Calculated properties

According to r2SCAN+D3(BJ), NaLaSe₂ [R3̄m] has a volume per atom of 27.9 Å3/atom.
At the optB86b-vdW level, Sn₂PbGeSe₂Te₂ [Pm] (remark: doubtful) shows a me* of 0.18 m_0.
At the r²SCAN level, MgZn₅S₆ [Pmm2] shows a crystal density of 3.749 g/cc, a mean nearest-neighbor separation of 2.342 Å, a cell parameter a of 3.840 Å, a unit-cell parameter b of 11.54 Å, a lattice parameter c of 5.433 Å and a ⟨d⟩ from the S site to its 4 NNs of 2.354 Å.
At the PBEsol level, Nb₄Ag₃ [P6/mmm] shows a volume per atom of 17.3 Å3/atom.
At the PBEsol+SOC level, Cs₂MoOBr₅ [I4mm] (+3% (001) biaxial strain, out-of-plane dimension fixed) shows a highest spin magnetic moment among all atomic sites of 0.808 μB and a maximum absolute site-resolved orbital moment m_orb of 0.022 μB.
According to AM05, Nb₂Pd [I4/mcm] (remark: doubtful: it includes the strain energy of another functional's geometry) has a heat of formation of -0.08 eV/atom.
At the HISS level, TlSiS₃ [P3̄1m] ((0001) biaxial strain, ε = +0.5%) shows a calculated minimum direct band gap of 1.916 eV.
According to r²SCAN, IrSi2 [P-62m] (on the lattice of IrGa2) has a calculated band-gap energy of 0.00 eV.
At the DSH level, ordered Hg₀.₂₅Zn₀.₇₅Te [Cm] shows a calculated band-gap energy of 1.71 eV.
At the PBEsol level, GaAlB₂N₄ [Cm] shows a directionally averaged hole effective mass (harmonic mean) of 0.826 m_0, a Voigt–Reuss–Hill shear modulus of 162.5 GPa, a Hill Young's modulus EH of 403.4 GPa, a Poisson's ratio νH in the Hill approximation of 0.241 and a Vickers hardness HV from an empirical formula of 24.54 GPa.
At the r²SCAN level, NbCo₃ [Fmmm] shows a calculated band-gap energy of 0.00 eV.
At the r²SCAN level, LuTaO₄ [Cmcm] shows a heat of formation of -3.34 eV/atom.
At the HSE06 level, HgF2 [Fm-3m] shows a calculated band-gap energy of 2.63 eV.
At the r²SCAN level, Heusler ZrRu₂Sn shows a cell parameter a of 6.434 Å, a crystal density of 10.28 g/cc, a mean nearest-neighbor separation of 2.786 Å, a shortest Zr–neighbor distance in the first coordination shell of 2.786 Å and a distance from Zr to its farthest first-shell neighbor of 2.786 Å.
According to PBEsol, Ca₂AsI [R3̄m] has a volume per atom of 29.8 Å3/atom. Experiment gives Ca2AsI (R-3m) a volume of 31.10 Å³/atom (diffraction).
At the r²SCAN level, HgCd₅S₂Te₄ [P3m1] shows a directionally averaged hole effective mass (harmonic mean) of 0.190 m_0.
According to PBEsol, In₃Al₂P₃N₂ [R3m] has a Voigt–Reuss–Hill shear modulus of 27.21 GPa, a Hill Young's modulus EH of 74.07 GPa, an elastic stiffness coefficient c11 of 115.7 GPa, an elastic stiffness coefficient c12 of 76.71 GPa, an elastic stiffness coefficient c13 of 59.17 GPa and an elastic stiffness coefficient c33 of 188.2 GPa.
According to MACE-MPA-0 (machine-learned potential), SrCdZn₂In [Imm2] has a volume per atom of 24.5 Å3/atom.
According to r²SCAN, RuNiCu [I4mm] has a heat of formation of 0.20 eV/atom.
At the r²SCAN level, Na₂Ti₂O₅ [C2/m] shows a cell parameter a of 11.72 Å, a unit-cell parameter b of 3.654 Å, a lattice parameter c of 5.737 Å, a crystal density of 3.034 g/cc, a mean nearest-neighbor separation of 1.913 Å and a cell angle beta (conventional cell) of 99.07 deg. Experimentally, Na2Ti2O5 (orthorhombic) has a density of 3.42 g/cm³.
According to r²SCAN, VHfCN [I4̄m2] has a crystal density of 9.981 g/cc, a mean nearest-neighbor separation of 2.137 Å, a cell parameter a of 4.390 Å, a lattice parameter c of 8.819 Å and a ⟨d⟩ from the V site to its 6 NNs of 2.202 Å.
According to sX-LDA, AlN [F4̄3m] has a calculated band-gap energy of 4.31 eV. As measured, it has a band gap of 5.4 eV (zincblende, 298 K).
According to rev-vdW-DF2, BeTe [P3̄m1] has a calculated band-gap energy of 1.92 eV. In the lab, BeTe (zinc blende, F-43m) shows a band gap of 2.8 eV (300 K, indirect, optical reflection).
According to r2SCAN+rVV10, Sc₃Co₆ZnIn₂ [C2/m] has a volume per atom of 13.9 Å3/atom.